PBE gives Ag3In3SnSb (space group Pm) a volume of 24.8 Å³ per atom.
r2SCAN predicts that BiHfBaNaO₆ (space group F4̄3m, #216) (-1.5% [110] uniaxial strain) has a strain energy per atom of 2.149 meV/atom and a σ (uniaxial, tension positive) of -3.294 GPa.
PBEsol gives a sheet of ReTe2 a mean density of states in a window of roughly ±0.2 eV centred on EF of 0.694 states/eV per atom.
PBE gives Al₄Pb (space group R3̄m, #166) a volume of 20.6 Å³ per atom.
PBEsol+D3(BJ) gives RbBr (rubidium bromide) (space group Pm3̄m, #221) (+2% (001) biaxial strain) a strain energy per atom of 3.457 meV/atom and an average in-plane stress (tensile positive) of 0.896 GPa.
PBEsol predicts that SnTiCd₂O₆ (space group R3, #146) (+1% (0001) biaxial strain) has a me* of 0.32 m0.
PBEsol gives CrReS6 (space group P4/m) (at 20 GPa) a cell length a of 5.582 Å, a lattice parameter c of 4.289 Å, a mass per unit volume of 5.350 g/cm3, a mean nearest-neighbour distance of 2.071 Å, a shortest Re nearest-neighbour distance of 2.145 Å and a longest Re bond length in the first coordination shell of 2.256 Å.
vdW-DF-cx gives TaVS5 (space group Amm2) (on the lattice of TaNbS5) a mean density of states in a window of roughly ±0.2 eV centred on EF of 0.664 states/eV per atom, a spin polarisation near the Fermi level of 33.76 % and a largest atomic spin magnetic moment of 0.918 Bohr magnetons.
revPBE predicts that cubic Laves phase W₂Zr has a volume of 18.9 Å³ per atom. Experiment gives it a volume of 18.36 Å³/atom (diffraction).
r2SCAN gives ScTaO4 (space group Cmc21) (at 15 GPa) a me* of 1.72 m0.
revPBE+D3(BJ) predicts that AuNaO (space group Pnma, #62) (pressure: 8 GPa) has a mean density of states in a window of roughly ±0.4 eV centred on EF of 0.161 states/eV per atom.
PBEsol gives AlB4N5 (space group R3m) (-2% biaxial strain in the (10-10) plane) a lattice parameter c of 32.23 Å, a mass per unit volume of 3.568 g/cm3, a mean nearest-neighbour distance of 1.546 Å, a shortest N nearest-neighbour distance of 1.502 Å, a longest N bond length in the first coordination shell of 1.634 Å and a (101̄0) out-of-plane strain of 0.759 %.
MACE-MPA-0 (machine-learned potential) gives ordered HgS₀.₅Se₀.₅ (space group P4̄m2, #115) (biaxially strained by +1% in the (001) plane, cell otherwise fixed) a strain energy per atom of 1.611 meV/atom and an average in-plane stress (tensile positive) of 0.869 GPa.
PBEsol predicts that nickeline (nickel arsenide) (space group P6₃/mmc, #194) (+1% (101̄0) biaxial strain) (remark: without LO-TO splitting) has a highest-frequency Γ mode without LO–TO splitting of 284 1/cm.
PBEsol gives Co (cobalt) (space group Fm3̄m, #225) a volume of 10.4 Å³ per atom. When it is measured, the volume is 11.13 Å³/atom (291 K, diffraction).
PBE+D3(BJ) gives Y2Se3 (space group R-3m) an elastic constant C33 of 42.83 GPa, an elastic constant C44 of 9.67 GPa and a ν_VRH of 0.272.
PBE predicts that SnPdZr (space group F4̄3m, #216) (-0.75% (111) biaxial strain) has a volume of 21.6 Å³ per atom. In the lab, unstrained SnPdZr (F-43m) shows a volume of 21.05 Å³/atom (diffraction).
HSE06 gives AlTaO₄ (aluminum tantalate) (space group Pbcn, #60) (biaxially strained by +1% in the (001) plane, cell otherwise fixed) a theoretical Eg^dir of 4.909 eV.
GFN1-xTB (tight binding) predicts that In₄PN₃ (space group P4̄3m, #215) has a Voigt–Reuss–Hill shear modulus of 24.39 GPa, a polycrystalline Young's modulus (Hill) of 65.81 GPa, an elastic constant C11 of 100.3 GPa, an elastic constant C12 of 58.87 GPa, an elastic constant C44 of 27.21 GPa and a ν_VRH of 0.349.
vdW-DF-cx predicts that ordered CdS₀.₆₂₅Se₀.₃₇₅ (space group P3m1, #156) has a me* of 0.10 m0.
PET-OMat-S (machine-learned potential) gives Cu₂BaS₂ (space group I4/mmm, #139) an elastic constant C44 of 30.22 GPa, a ν_VRH of 0.299, a polycrystalline P-wave velocity of 4.460 km/s, a vt (polycrystal) of 2.386 km/s and a Debye temperature from elastic constants of 295.5 K.
PET-MAD-S 1.6 (machine-learned potential) gives GaAlNAs (space group P3m1) a volume of 16.1 Å³ per atom.
PBEsol predicts that GaSc₂YN₄ (space group C2/m, #12) (-2.4% [001] uniaxial strain) has a strain energy per atom of 6.308 meV/atom and a σ (uniaxial, tension positive) of -7.521 GPa.
LDA predicts that CrV₄N₅ (space group I4/m, #87) has a total magnetic moment per atom of 0.24 Bohr magnetons per atom.